First-principles data

With DFT (PBEsol), we obtain for FeNiO2 [C2/m, #12] a unit cell dimension a of 5.349 angstrom, a unit-cell edge length b of 2.842 angstrom, a length of lattice vector c of 4.990 angstrom, a density ρ of 6.703 g/cm³, an average distance from each atom to its closest neighbor of 2.063 angstrom and a conventional unit cell angle β of 106.8 °.

Calculations on HfTi3Si4 [Pm] (+1% biaxial strain in the (001) plane) with DFT (PBEsol) yield a unit cell dimension a of 5.086 angstrom, a unit-cell edge length b of 3.690 angstrom, a length of lattice vector c of 6.508 angstrom, a density ρ of 5.906 g/cm³, an average distance from each atom to its closest neighbor of 2.506 angstrom and a shortest Ti nearest-neighbour distance of 2.554 angstrom.

With DFT (PBEsol), we obtain for potassium tetrabromopalladate(II) [P4/mmm, #123] a unit cell dimension a of 7.344 angstrom, a length of lattice vector c of 4.300 angstrom, a density ρ of 3.611 g/cm³ and an average distance from each atom to its closest neighbor of 2.702 angstrom. In experiments on it, a = 7.403, c = 4.293 Å and the density is 3.559 g/cm³.

Calculations on Ba2HfRuO6 [P4/mmm] (-1.6% biaxial strain in the (001) plane) with DFT (r2SCAN) (remark: not the ground state) yield a unit cell dimension a of 4.028 angstrom, a length of lattice vector c of 8.276 angstrom, a density ρ of 8.039 g/cm³, an average distance from each atom to its closest neighbor of 2.185 angstrom, a shortest Ba nearest-neighbour distance of 2.849 angstrom and a longest Ba–neighbour distance in the first coordination sphere of 2.926 angstrom.

With DFT (r2SCAN), we obtain for zinc silicate [I-42d, #122] ((001) biaxial strain, ε = -0.75%) a unit cell dimension a of 6.971 angstrom, a length of lattice vector c of 6.518 angstrom, a density ρ of 4.673 g/cm³, an average distance from each atom to its closest neighbor of 1.730 angstrom, a shortest Si nearest-neighbour distance of 1.638 angstrom and a longest Si–neighbour distance in the first coordination sphere of 1.638 angstrom. As measured, unstrained Zn2SiO4 (I-42d) has a = 7.007, c = 6.464 Å (diffraction structure refinement). As measured, unstrained Zn2SiO4 (willemite, R-3) has a density of 4 g/cm³ (specific gravity of mineral).

With DFT (PBE), we obtain for Na [Im-3m] (at 2 GPa) (remark: doubtful) a unit cell dimension a of 3.962 angstrom. When Na (bcc, Im-3m) at ambient pressure is measured, a = 4.291 Å (293 K).

With DFT (PBEsol), we obtain for Fe3Ni2 [C2/m, #12] (under uniaxial strain of -2.25% in the [001] direction) a unit cell dimension a of 11.57 angstrom, a unit-cell edge length b of 3.966 angstrom, a length of lattice vector c of 2.367 angstrom, a density ρ of 8.808 g/cm³, an average distance from each atom to its closest neighbor of 2.367 angstrom and a shortest Ni nearest-neighbour distance of 2.367 angstrom.

Calculations on Ni2AuIn3 [Cccm, #66] with DFT (PBEsol) yield a unit cell dimension a of 5.288 angstrom, a unit-cell edge length b of 9.427 angstrom, a length of lattice vector c of 8.935 angstrom, a density ρ of 9.825 g/cm³, an average distance from each atom to its closest neighbor of 2.654 angstrom and a shortest Au nearest-neighbour distance of 2.644 angstrom.

Calculations on InGaAl2O6 [R3, #146] ((0001) biaxial strain, ε = +1.2%) with DFT (PBE) yield a unit cell dimension a of 5.114 angstrom, a length of lattice vector c of 13.62 angstrom, a density ρ of 5.402 g/cm³, an average distance from each atom to its closest neighbor of 1.944 angstrom, a shortest Al nearest-neighbour distance of 1.896 angstrom and a longest Al–neighbour distance in the first coordination sphere of 2.027 angstrom.

With PBE+U, we obtain for Mg3Co3MnO8 [R-3m, #166] a unit cell dimension a of 5.997 angstrom and a length of lattice vector c of 14.76 angstrom.

Calculations on ordered Ge0.25Si0.75 [Cmcm, #63] (under uniaxial strain of +4.5% in the [001] direction) with DFT (r2SCAN) yield a unit cell dimension a of 7.752 angstrom, a unit-cell edge length b of 10.80 angstrom, a length of lattice vector c of 4.059 angstrom, a density ρ of 3.067 g/cm³, an average distance from each atom to its closest neighbor of 2.365 angstrom and a shortest Ge nearest-neighbour distance of 2.407 angstrom.

Calculations on PtPdNi2Si4 [Pm, #6] ((010) biaxial strain, ε = -1%) with DFT-LDA yield a unit cell dimension a of 5.232 angstrom, a unit-cell edge length b of 3.469 angstrom, a length of lattice vector c of 5.721 angstrom, a density ρ of 8.496 g/cm³, an average distance from each atom to its closest neighbor of 2.304 angstrom and a shortest Pd nearest-neighbour distance of 2.408 angstrom.

Calculations on PtPdGeSi [Pm, #6] ((010) biaxial strain, ε = +2%) with DFT (PBEsol) yield a unit cell dimension a of 5.789 angstrom, a unit-cell edge length b of 3.464 angstrom, a length of lattice vector c of 6.191 angstrom, a density ρ of 10.76 g/cm³, an average distance from each atom to its closest neighbor of 2.473 angstrom and a shortest Pd nearest-neighbour distance of 2.453 angstrom.

Calculations on WMoS2Se2 [P-6m2, #187] (under uniaxial strain of +2% in the [1-100] direction) with PBE+D3(BJ) yield a unit cell dimension a of 3.256 angstrom, a length of lattice vector c of 12.42 angstrom, a density ρ of 7.395 g/cm³, an average distance from each atom to its closest neighbor of 2.467 angstrom, a shortest S nearest-neighbour distance of 2.420 angstrom and a longest S–neighbour distance in the first coordination sphere of 2.437 angstrom.

Calculations on SrSiSb [R3, #146] with DFT (PBEsol) yield a unit cell dimension a of 10.30 angstrom, a length of lattice vector c of 11.40 angstrom, a density ρ of 4.521 g/cm³ and an average distance from each atom to its closest neighbor of 2.760 angstrom.

With PBE+U, we obtain for EuZrS3 [Pnma, #62] a unit cell dimension a of 7.168 angstrom, a unit-cell edge length b of 9.777 angstrom and a length of lattice vector c of 6.720 angstrom. Measurements on EuZrS3 (Pnma) find a = 8.465, b = 3.808, c = 13.823 Å (296 K, diffraction, on the paper's own axes).

With PBE+U, we obtain for Li4V5Cr3O16 [Cm, #8] a unit cell dimension a of 10.10 angstrom, a unit-cell edge length b of 5.971 angstrom, a length of lattice vector c of 9.556 angstrom and a conventional unit cell angle β of 91.00 °.

Calculations on Mn2Pd3Sn [P-3m1, #164] with DFT (PBE) yield a unit cell dimension a of 4.486 angstrom and a length of lattice vector c of 11.11 angstrom.

Calculations on InGaPAs [P-4m2, #115] ((001) biaxial strain, ε = -0.75%) with DFT (PBEsol) yield a unit cell dimension a of 4.038 angstrom, a length of lattice vector c of 11.66 angstrom, a density ρ of 5.071 g/cm³, an average distance from each atom to its closest neighbor of 2.461 angstrom, a shortest Ga nearest-neighbour distance of 2.395 angstrom and a longest Ga–neighbour distance in the first coordination sphere of 2.457 angstrom.

With DFT (r2SCAN), we obtain for In2AsN [P-4m2] a unit cell dimension a of 3.928 angstrom, a length of lattice vector c of 5.535 angstrom, a density ρ of 6.194 g/cm³, an average distance from each atom to its closest neighbor of 2.334 angstrom, a shortest In nearest-neighbour distance of 2.255 angstrom and a longest In–neighbour distance in the first coordination sphere of 2.255 angstrom.

With DFT (PBEsol), we obtain for GeFe2O4 [Fd-3m] (no spin) a unit cell dimension a of 8.190 angstrom, a density ρ of 6.004 g/cm³ and an average distance from each atom to its closest neighbor of 1.946 angstrom. In experiments on GeFe2O4 (Fd-3m), a = 8.413 Å (single crystal, single-crystal structure determination). In experiments on GeFe2O4 (spinel, Fd-3m), the density is 5.55 g/cm³.

Calculations on NaPbMnF6 [P321, #150] with PBE+U yield a unit cell dimension a of 9.876 angstrom and a length of lattice vector c of 4.950 angstrom.

With rev-vdW-DF2, we obtain for PtPdSe4 [P21/c, #14] ((001) biaxial strain, ε = +0.5%) a unit cell dimension a of 5.953 angstrom, a unit-cell edge length b of 7.830 angstrom, a length of lattice vector c of 5.777 angstrom, a density ρ of 7.615 g/cm³, an average distance from each atom to its closest neighbor of 2.452 angstrom and a shortest Se nearest-neighbour distance of 2.442 angstrom.

With DFT (PBEsol), we obtain for ordered W0.5Mo0.5Ru3 [P-6m2, #187] ((0001) biaxial strain, ε = +2%) a unit cell dimension a of 5.548 angstrom, a length of lattice vector c of 4.262 angstrom, a density ρ of 12.95 g/cm³, an average distance from each atom to its closest neighbor of 2.664 angstrom, a shortest W nearest-neighbour distance of 2.667 angstrom and a longest W–neighbour distance in the first coordination sphere of 2.774 angstrom.